DFT results

ωB97X-D3(BJ) run on gaseous GeCl4⁻, doublet, anion of: germanium tetrachloride finished: zero-point vibrational energy (ZPVE) = 0.113 eV, lowest vibrational frequency in the harmonic approximation = 71 cm-1, highest harmonic frequency = 370 cm-1
HSE06-D3(BJ)//r²SCAN+rVV10 run on hydroxylated α-cristobalite SiO2(101) with 4.9 single silanols per nm², reaction O-H* + SiMe2(NMe2)2 → O-SiMe(NMe2)2* + CH4 (first ligand exchange), 1.63 nm² cell (remark: r2SCAN+rVV10 missed its lab check on barriers) finished: activation barrier from the adsorbed state = 2.13 eV, ETS − E(separated reactants) = 1.14 eV, reverse barrier from the adsorbed products = 3.28 eV, max(Ej − Ei) over all states i and later states j of the reaction path, including the desorbed state = 2.13 eV
HSE06 on r²SCAN geometries run on low-density a-InGaZnO4 model with ρ = 5.24 g·cm⁻³, Ga atom (neighbours O at 1.83, 1.84, 1.92 and 1.96 Å; nearest metal Zn at 3.12 Å; 1.78 Å from the defect) at an O vacancy (charge +2; the missing O was bonded to 2 Ga and 1 Zn; nearest metals Ga at 1.8 Å, Ga at 2.0 Å, Zn at 2.3 Å, Zn at 3.0 Å and Zn at 3.7 Å) (remark: such values missed their lab check; a learned potential made the glass; includes a lasting rearrangement of the glass; the sign means little, as η is near 1) finished: ⁷¹Ga C_Q = 17.0 MHz, asymmetry ηQ of the quadrupole coupling tensor = 0.99
harmonic transition-state theory on rev-vdW-DF2 run on elementary step Mo(NH3)Cl2* → Mo(NH3)Cl* + Cl* on β-Mo2N(001) (Mo/N termination) (remark: this method missed its lab check on barriers) finished: log10 k_fwd (s⁻¹) at 200 °C = 8.4, log10 k_fwd (s⁻¹) at 300 °C = 9.2, log10 k_fwd (s⁻¹) at 400 °C = 9.8, common logarithm of the rate constant of the back reaction in s⁻¹ per site, at 300 °C and unit coverages = 11.4
optB88-vdW on rev-vdW-DF2 geometries run on bare α-Al2O3(0001), ordered monolayer of the phosphonic acid C4H11O3P (R-PO(OH)2 → RPO3H* + H*, R = butyl, H* on a surface anion), 2.56 molecules per nm², 1 per cell (remark: not checked against measurements; protons moved, so the layer isn't quite the equation's product; includes a rearrangement of the surface) finished: ΔE_rxn per molecule (vs uncoated surface + gas, negative if favourable) = -4.84 eV
transition-state theory on rev-vdW-DF2//r²SCAN+rVV10 (no better than guessing on published processes) run on bare W(110) versus amorphous Si3N4 with 4.3 NH2 and 4.3 NH per nm², initial uptake of MoCl5 with no inhibitor, precursor at 10 Pa (remark: this method missed its lab check on sticking probabilities; first steps on ideal surfaces, not a film's selectivity; one patch of a glass that a learned potential made; the slab has a lower form; this approach missed its lab check on selectivity; uptake on Si3N4 may be too high; uptake on W(110) may be too high) finished: log10 of the uptake rate ratio of W(110) to Si3N4 at 250 °C = 0.0, log10 of the uptake rate ratio of W(110) to Si3N4 at 400 °C = 0.5
scalar-relativistic Hartree-Fock run on isolated S⁰–K⁰ atom pair, lowest electronic state found, classical scattering by the repulsive part of the potential, by centre-of-mass energy (remark: not checked against measurements) finished: transport cross-section σtr at E = 100 eV = 3.49 Å², transport cross-section σtr at E = 300 eV = 1.99 Å², transport cross-section σtr at E = 1000 eV = 0.855 Å², transport cross-section σtr at E = 3000 eV = 0.368 Å²
PBEsol + Boltzmann transport with a constant mean free path run on orthorhombic Sr3In4Pb (space group #63), r2SCAN structure, axes a < b < c (remark: the same calculation in r2SCAN missed its lab check; the mean Hall coefficient's sign depends on the scattering that is assumed; so anisotropic that a polycrystal's value can lie far from the mean) finished: ordinary RH (B ∥ a, B → 0, 295 K) = -42.6 ×10⁻¹⁰ m³/C, low-field ordinary Hall constant at 295 K for a field applied along the b direction (positive if hole-like) = 8.04 ×10⁻¹⁰ m³/C, 295 K low-field ordinary Hall coefficient (B along c, electrons negative, holes positive) = 20.8 ×10⁻¹⁰ m³/C, direction-averaged ordinary low-field Hall coefficient RH at 295 K (negative for electrons) = -4.57 ×10⁻¹⁰ m³/C
r2SCAN run on orthorhombic Li4La3Ge4 (space group #71), axes a < b < c finished: length of lattice vector a = 4.520 Å, length of lattice vector b = 6.976 Å, lattice constant c = 15.024 Å; vs measured: a = 4.512, b = 6.933, c = 15 Å (single crystal, 200 K, single-crystal X-ray diffraction, on the paper's own axes)
HSE06 on r²SCAN geometries run on amorphous In-Ga-Zn oxide (In:Ga:Zn = 3:1:1), O atom (bonded to 2 In and 1 Ga; 3.55 Å from the defect) at interstitial H (charge -1; as H on metal; nearest metals In at 1.8 Å, In at 2.2 Å, Ga at 2.9 Å, In at 3.0 Å and Zn at 3.7 Å) (remark: such values missed their lab check; a learned potential made the glass; usually not the lowest form at this charge; includes a lasting rearrangement of the glass) finished: nuclear quadrupole coupling constant C_Q of ¹⁷O = 4.70 MHz
ωB97M-V//ωB97X-D3(BJ) run on gas-phase dissociation BMe2(NH2)⁺ → BMe(NH2)⁺ + CH3 (remark: not checked against measurements) finished: energy change on dissociation at 0 K = 0.78 eV
DD-RSH-CAM run on zinc-blende SiC, C-site Ti (TiC) (remark: less sure for a partly filled d or f shell; a lower state may be missing; this method missed its lab check) finished: (+/2+) defect level above the top of the valence band = 1.82 eV, (+/2+) defect level below the bottom of the conduction band = 0.62 eV, (0/+) defect level above the top of the valence band = 2.24 eV, (0/+) defect level below the bottom of the conduction band = 0.21 eV; vs measured: SiC (4H, P63mc): defect level below the conduction band = 0.13 eV (for Ti, donor), defect level below the conduction band = 0.17 eV (for Ti, donor, deeper of two levels)
r2SCAN run on Σ = 17 [001](410) symmetrical tilt boundary in NaCl-type TiN (remark: not checked against measurements) finished: work of separation, W_sep = 1.64 J/m²
scalar-relativistic r²SCAN run on isolated Sn⁰–W⁰ atom pair, lowest electronic state found, relative to the separate atoms (remark: not checked against measurements; lacks spin-orbit coupling, which matters here) finished: pair potential V(r) at r = 1.8 Å = 8.084 eV, pair potential V(r) at r = 2 Å = 1.866 eV, pair potential V(r) at r = 2.2 Å = -0.672 eV, pair potential V(r) at r = 2.4 Å = -1.877 eV
PBE0-D3(BJ)//ωB97X-D3(BJ) run on gas-phase dissociation SiMeBr → SiBr + CH3 (remark: not checked against measurements) finished: BDE(0 K) = 3.00 eV
ωB97X-D3(BJ) run on gaseous MoOCl2⁺, doublet, cation of: dichlorooxomolybdenum finished: Hirshfeld charge on Mo = 1.05 e, Hirshfeld charge on O = -0.15 e, Hirshfeld net atomic charge on each chlorine = 0.05 e, Hirshfeld spin on Mo = 0.91, Hirshfeld spin on O = -0.03, Hirshfeld Nα − Nβ for each Cl atom = 0.06
HSE06 run on α-GeTe (space group R3m), F on Te's site, with the pure elements as reservoirs (remark: not checked against measurements) finished: formation energy with the Fermi level at midgap = -1.55 eV, equilibrium charge state for a mid-gap Fermi level = 1 e, formation energy at the VBM for charge state +1 = -1.91 eV, formation energy at the VBM for charge state -1 = -0.80 eV
scalar-relativistic PBE0 run on an isolated pair of neutral F and Ga atoms, lowest electronic state found, head-on collision, by centre-of-mass energy (remark: not checked against measurements) finished: r_min(E = 1 eV) = 1.298 Å, r_min(E = 3 eV) = 1.259 Å, r_min(E = 10 eV) = 1.166 Å, r_min(E = 30 eV) = 1.025 Å, r_min(E = 100 eV) = 0.821 Å, r_min(E = 300 eV) = 0.604 Å
harmonic transition-state theory on r²SCAN+rVV10//rev-vdW-DF2 run on the reaction H2* → 2 H* on Rh(111) precovered with 9.9 O per nm², 1.01 nm² cell (remark: the same calculation in rev-vdW-DF2 missed its lab check on clean surfaces' barriers; the layer rearranges into a higher form than its reference, and a lower one may exist; the search may have missed a lower arrangement of the layer; getting through the layer probably has a higher barrier; the slab's lower magnetic state isn't used) finished: log10 k_fwd (s⁻¹) at 200 °C = 8.5, log10 k_fwd (s⁻¹) at 300 °C = 8.8, log10 k_fwd (s⁻¹) at 400 °C = 9.1, common logarithm of the rate constant of the back reaction in s⁻¹ per site, at 300 °C and unit coverages = 9.6, decadic logarithm of the reactive sticking coefficient at 300 °C in the absence of blocking by the layer = -2.9
HSE06-D3(BJ)//r²SCAN+rVV10 run on non-crystalline Ta2O5 with 4.7 surface OH groups per square nanometer, reaction O-H* + Hf(OtBu)4 → O-Hf(OtBu)3* + tBuOH (Hf(OtBu)4 = tetrakis(tert-butoxo)hafnium), 1.27 nm² cell (remark: not checked against measurements; one patch of a glass that a learned potential made; the slab has a lower form) finished: reaction energy from the separated reactants to the adsorbed products = -2.42 eV, E(separated products) − E(separated reactants) = -1.55 eV, energy required to desorb the gaseous product = 0.88 eV
PBE0-D3(BJ)//ωB97X-D3(BJ) run on gaseous FeCpCl(CO)2⁻, doublet, anion of: dicarbonylchloro(cyclopentadienyl)iron finished: ΔEel(doublet → quartet) = 0.20 eV
PBEsol ΔSCF on r²SCAN+rVV10 geometries run on pristine molybdenum (110) substrate, surface Mo atom (bonded to 10 Mo, and to 2 C of the adsorbate; level with the adsorbate-free surface's top heavy atom; one of 2 alike) beside the adsorbed product of the step W(CO)5* → W(CO)4* + CO* (earlier: W(CO)6 dissociates at its bond to CO), coverage 0.89 per nm² (remark: its lab check passed, but had no case like this; the product may have lower forms) finished: Mo 3d5/2 binding energy (referenced to the Fermi level, calibrated to one measured line) = 227.59 eV, Mo 3d5/2 chemical shift referenced to the substrate's own Mo 3d5/2 line = -0.31 eV
ωB97M-V//r²SCAN+rVV10 run on clean TiO2-terminated (001) surface of tetragonal SrTiO3, etch step CH3F(g) → CH3 (on 1 O) + F (on 1 Ti) (CH3F breaking its C-F bond), 1.21 nm² cell (remark: not checked against measurements) finished: intrinsic activation energy (relative to the adsorbed reactant) = 1.92 eV, ETS − E_separated reactants = 1.21 eV, Ea,rev = 3.05 eV
r2SCAN run on ZnO (P63mc) at a doping level of 1.2×10²¹ cm⁻³ (2.78% substitution of Zn by Be), periodic array of neutral dopants, at the undoped r2SCAN lattice, no spin-orbit coupling (remark: not checked against measurements) finished: number of delocalized host-band carriers per dopant atom = 0.00
LAK on r²SCAN geometries run on amorphous In-Ga-O with In:Ga = 3:1, In atom (bonded to 5 O; 2.65 Å from the defect) at interstitial H (charge -1; as a hydroxyl; nearest metals In at 2.6 Å, In at 2.6 Å, In at 3.2 Å, Ga at 3.2 Å and In at 3.3 Å) (remark: such values missed their lab check, which had only other elements; a learned potential made the glass; it may ionize in a larger cell; metals trap two of the electrons, and in HSE06 such forms are almost never as stable as charge +1) finished: quadrupole coupling constant C_Q of ¹¹⁵In = 170 MHz
r2SCAN run on tetragonal Sc2RuIn (space group #123) (remark: not checked against measurements) finished: combined area of the spin-up and spin-down Fermi surfaces = 16.9 Å⁻², ⟨vF⟩ = 6.93 ×10⁵ m/s, Fermi-level DOS per atom = 0.307 states/(eV atom)
optB88-vdW//r²SCAN+rVV10 run on amorphous HfO2 with 6.7 OH per nm², (cyclopentadienyl)tris(dimethylamido)hafnium adsorbed on a full inhibitor layer of pivalic acid (bound by tBuCOOH + OH* → C5H9O2* + H2O; 3.3 per nm²), 1.19 nm² cell (remark: not checked against measurements; one patch of a glass that a learned potential made) finished: adsorption energy for molecular (undissociated) adsorption, negative if favorable = -0.94 eV
r²SCAN+rVV10 run on Gd-doped polar orthorhombic ZrO2 (Pca2₁) with Gd on 6.25% of cation sites and charge-compensating vacancies on 1.56% of O sites, (001) film at -2% biaxial strain, one quasi-random Zr30Gd2O63 cell, single domain, axis 1 the long one and 3 along the polarization as counted from fluorite (remark: not checked against measurements) finished: C44 = 70 GPa, C55 = 82 GPa, C66 = 123 GPa
HSE06 run on Rh substituting for Mo in free-standing monolayer 2H-MoTe2 finished: thermodynamically stable charge state with the Fermi level at mid-gap = 0.00 e, highest stable charge state = 1 e, most negative stable charge state = -1 e
RPBE//rev-vdW-DF2 run on AlH(CH3)I adsorbed on Al-terminated Al3Ti(110) (remark: the same calculation in rev-vdW-DF2 missed its lab check) finished: Ead (negative = bound) = -1.21 eV, formation energy ΔEf with respect to solid aluminum and gaseous CH4, HI and H2 = -1.11 eV
ωB97M-V//ωB97X-D3(BJ) run on gaseous RhO, name: rhodium monoxide (remark: the doublet is spin-contaminated, so the true gap may differ much) finished: relative electronic energy of the doublet state (quartet = 0) = 0.35 eV
r²SCAN molecular dynamics run on Si(100)-(2×1) with Cl-saturated dimers (1 Cl on each dimer Si), one impact of a neutral 50 eV Ar atom, incident at 75° from the normal, on a line that passes 0.97 Å from Cl 1.9 Å above the top and 0.70 Å from Cl 1.9 Å above the top, slab at 0 K, depths below the host's highest atom, negative above it (remark: one trajectory, not a mean) finished: instantaneous penetration depth of the projectile at 25.9 fs = -4.29 Å, instantaneous penetration depth of the projectile at 30.1 fs = -4.13 Å, instantaneous penetration depth of the projectile at 51.5 fs = -3.68 Å, instantaneous penetration depth of the projectile at 56.9 fs = -3.66 Å, instantaneous penetration depth of the projectile at 69.5 fs = -3.98 Å, instantaneous penetration depth of the projectile at 96.2 fs = -4.95 Å